Compound & Space group & System & Method & Remark & WF [eV] & lab value \\
\hline
(100)-oriented WTiO$_4$ surface & I-4m2, #119 & 7.8 Å slab & DFT-PBEsol & - & 3.90 & - \\
rhombohedral Bi & R-3m & (10-11) surface, 14.8 Å film & DFT-PBEsol & - & 4.24 & Bi (α-As type, R-3m): work function 4.3 eV \\
(100)-oriented AgInBi surface & Imm2, #44 & 6.4 Å slab & DFT-PBEsol & - & 3.91 & - \\
TaSnSe$_4$ & P2/m, #10 & 2D sheet, 1L & vdW-DF-C09 & - & 5.48 & - \\
(110)-oriented tantalum surface & Im-3m, #229 & 9.3 Å slab & DFT-PBEsol & - & 4.86 & work function 4.8 eV (single crystal, (110) face, linear temperature fit extrapolated to 0 K, thermionic emission) \\
NbPdSi & Pnma & (001) surface, 11.2 Å film & DFT-PBE & - & 4.23 & - \\
(001)-oriented IrPd$_2$NiGe$_2$ surface & P-4m2, #115 & 12.9 Å slab & DFT (LDA) & - & 4.87 & - \\
iron selenide & P4/nmm, #129 & 2D sheet, number of layers: 3 & rev-vdW-DF2 & doubtful & 4.58 & FeSe (P4/nmm): work function 5.05 eV (on the (001) face, by laser photoemission, on a cleaved crystal) \\
(0001)-oriented C40 molybdenum disilicide surface & - & 6.6 Å slab & DFT-PBE & - & 4.19 & MoSi2 (I4/mmm): work function 4.73 eV \\
tantalum monoboride & - & thin film exposing the (110) face, approximately 11 Å thick & DFT-PBE & - & 4.27 & - \\
WMoTe$_4$ & Pmn2$_1$, #31 & 2D sheet, 1L & DFT (LDA) & - & 4.80 & - \\
(10-10)-oriented Hf$_3$Sb$_2$S$_3$ surface & P-62m, #189 & 18.8 Å slab & DFT (LDA) & - & 4.61 & - \\